Calculated properties

Calculations on lithium nickel vanadate [C2/c] with r²SCAN+U yield a V/N of 10 Å³/atom.
With r²SCAN+U, we obtain for CuZnV2O6 [C2/c] a V/N of 12 Å³/atom.
Calculations on CsRb5Te3 [Pnma] with HSEsol yield a V/N of 47 Å³/atom.
Calculations on Li2LaV2O6 [P4/mmm] with r2SCAN yield a V/N of 11 Å³/atom.
Calculations on BeB12N2 [R-3m] with r2SCAN yield a V/N of 7 Å³/atom.
With r2SCAN, we obtain for tantalum disilicide [Fddd] (no spin) a V/N of 15 Å³/atom. Measurements on TaSi2 (P6422) find a volume of 14.47 Å³/atom (diffraction).
Calculations on CaMgCoSnS4 [P21/m] with r2SCAN yield a V/N of 23 Å³/atom.
With r2SCAN, we obtain for Ca2TaTe4 [Pbam] a V/N of 31 Å³/atom.
Calculations on strontium difluoride [Pnma] with r2SCAN yield a V/N of 15 Å³/atom. When SrF2 (Fm-3m) is measured, the volume is 16.26 Å³/atom (diffraction).
Calculations on Fe4Al9 [P4/mmm] with r2SCAN yield a V/N of 15 Å³/atom.
Calculations on MgTi2VN4 [P2/c] with r2SCAN yield a V/N of 10 Å³/atom.
With r2SCAN, we obtain for LiHoCdP2 [P-3m1] a V/N of 20 Å³/atom.
With r²SCAN+rVV10, we obtain for Ge3As6S [P2/m] a V/N of 25 Å³/atom.
With r2SCAN, we obtain for SrCuO [Cmcm] a V/N of 16 Å³/atom.
With r²SCAN+rVV10, we obtain for CuInSn2SiN4 [P1] a V/N of 19 Å³/atom.
With r2SCAN, we obtain for InTiO [P321] a V/N of 16 Å³/atom.
Calculations on InRhTiO5 [Cc] with r2SCAN yield a V/N of 11 Å³/atom.
With r2SCAN, we obtain for Mn2AlSi [I4/mmm] a V/N of 13 Å³/atom.
With r²SCAN+U, we obtain for Ni2Al2O5 [P-1] a V/N of 9 Å³/atom.
Calculations on PtSb2S4 [I4cm] with r²SCAN+rVV10 yield a V/N of 24 Å³/atom.
With r2SCAN, we obtain for GdIn2O4 [R3m] a V/N of 15 Å³/atom.
With r2SCAN, we obtain for Cu2TaAl [Cm] (no spin) a V/N of 14 Å³/atom.
Calculations on HfNbNi2 [Pm] with r2SCAN yield a V/N of 15 Å³/atom.
Calculations on Sc2Si [P4/nmm] with r2SCAN yield a V/N of 20 Å³/atom.
Calculations on La4YTi4N10 [I4mm] with r2SCAN yield a V/N of 14 Å³/atom.
Calculations on hafnium(IV) oxynitrate [C2/c] with r²SCAN+rVV10 yield a V/N of 12 Å³/atom.
Calculations on dimolybdenum trioxide [Pbcn] with r²SCANh yield a V/N of 11 Å³/atom.
With HSE06+D3, we obtain for cyclododecasulfur (elemental sulfur) a V/N of 25 Å³/atom. In experiments on S (Pnnm), the volume is 26.05 Å³/atom (diffraction).
With PBEsol, we obtain for Co2Te3 [R-3] a V/N of 20 Å³/atom.
With r2SCAN, we obtain for NaAuHfO3 [P21/m] a V/N of 14 Å³/atom.
With r2SCAN, we obtain for HfZn [Pm-3m] a V/N of 18 Å³/atom.
With r²SCANh, we obtain for Cs3Bi2Cu3S6 [C2/m] a V/N of 28 Å³/atom.